First-principles data

cubic ordered CdTe<sub>0.75</sub>Se<sub>0.25</sub> in P-43m by bond-order (force field) => VRH shear modulus G 17.70 GPa, E<sub>VRH</sub> 46.35 GPa, maximum phonon frequency at Γ (simulation cell) 204.4 cm⁻¹, enthalpy of mixing ΔH<sub>mix</sub> from the F-43m end members CdTe and CdSe 9.449 meV/atom, Poisson's ratio (Hill) 0.309, longitudinal sound speed in the polycrystalline material 3.308 km/s
monoclinic ZnSnO<sub>3</sub> in C2/m by MACE-MPA-0+D3(BJ) (machine-learned potential) => VRH shear modulus G 44.94 GPa, E<sub>VRH</sub> 120.6 GPa
hexagonal BN in P-6m2 by rVV10 => VRH shear modulus G 92.88 GPa, E<sub>VRH</sub> 227.0 GPa, c<sub>11</sub> 864.9 GPa, c<sub>12</sub> 190.6 GPa, c<sub>13</sub> -1.05 GPa, c<sub>33</sub> 36.43 GPa [measured: BN (cubic, F-43m): shear modulus = 405 GPa (polycrystal, 298 K, binderless sintered, grain size 2-12 um); BN (hexagonal, P63/mmc): Young's modulus = 35 GPa (ceramic, hot-pressed, perpendicular to pressing direction)]
LaYAl6 in P-6m2 by SevenNet-l3i5 (machine-learned potential) => VRH shear modulus G 17.20 GPa, E<sub>VRH</sub> 47.60 GPa, maximum phonon frequency at Γ (simulation cell) 290.1 cm⁻¹, enthalpy of mixing ΔH<sub>mix</sub> from the P63/mmc end members YAl<sub>3</sub> and LaAl<sub>3</sub> 16.05 meV/atom, Poisson's ratio (Hill) 0.384, longitudinal sound speed in the polycrystalline material 4.874 km/s
Li2Mg3As2Se in P4/mmm by PET-OMat-S (machine-learned potential) => VRH shear modulus G 24.59 GPa, E<sub>VRH</sub> 63.56 GPa, c<sub>11</sub> 85.61 GPa, c<sub>12</sub> 49.89 GPa, c<sub>13</sub> 24.39 GPa, c<sub>33</sub> 92.39 GPa
wurtzite Si<sub>0.5</sub>Ge<sub>0.5</sub> in P6<sub>3</sub>mc by GFN1-xTB (tight binding) => VRH shear modulus G 37.81 GPa, E<sub>VRH</sub> 97.24 GPa, c<sub>11</sub> 132.5 GPa, c<sub>12</sub> 52.84 GPa, c<sub>13</sub> 40.08 GPa, c<sub>33</sub> 150.3 GPa
orthorhombic Ta<sub>2</sub>VC<sub>3</sub> in Immm by PET-MAD-S 1.6 (machine-learned potential) => VRH shear modulus G 159.3 GPa, E<sub>VRH</sub> 394.2 GPa
cubic CaSnO<sub>3</sub> by rigid-ion Morse (force field) => VRH shear modulus G 94.03 GPa, E<sub>VRH</sub> 235.7 GPa, c<sub>11</sub> 315.3 GPa, c<sub>12</sub> 81.21 GPa, c<sub>44</sub> 81.20 GPa, Poisson's ratio (Hill) 0.253 [measured: CaSnO3 (Pnma): shear modulus = 89.3 GPa (powder, ultrasonic interferometry)]
chalcopyrite AgInSe2 in I-42d by LDA => VRH shear modulus G 15.63 GPa, E<sub>VRH</sub> 43.13 GPa, c<sub>11</sub> 72.47 GPa, c<sub>12</sub> 54.07 GPa, c<sub>13</sub> 53.51 GPa, c<sub>33</sub> 70.78 GPa
trigonal In<sub>2</sub>GaAl<sub>3</sub>P<sub>6</sub> in P31m by MACE-MPA-0 (machine-learned potential) => VRH shear modulus G 38.56 GPa, E<sub>VRH</sub> 100.3 GPa, maximum phonon frequency at Γ (simulation cell) 400.6 cm⁻¹, enthalpy of mixing ΔH<sub>mix</sub> from the P3m1 end members GaAlP<sub>2</sub> and InAlP<sub>2</sub> 0.908 meV/atom, Poisson's ratio (Hill) 0.301, empirical-model Hv 5.822 GPa
high-temperature tetragonal NbPO<sub>5</sub> by r2SCAN => VRH shear modulus G 60.93 GPa, E<sub>VRH</sub> 154.4 GPa, c<sub>11</sub> 316.8 GPa, c<sub>12</sub> 68.06 GPa, c<sub>13</sub> 56.63 GPa, c<sub>33</sub> 114.5 GPa
rhombohedral ordered InP<sub>0.5</sub>Sb<sub>0.5</sub> in R3m by SevenNet-l3i5 (machine-learned potential) => VRH shear modulus G 18.90 GPa, E<sub>VRH</sub> 49.48 GPa, c<sub>11</sub> 68.25 GPa, c<sub>12</sub> 29.94 GPa, c<sub>13</sub> 27.97 GPa, c<sub>33</sub> 80.48 GPa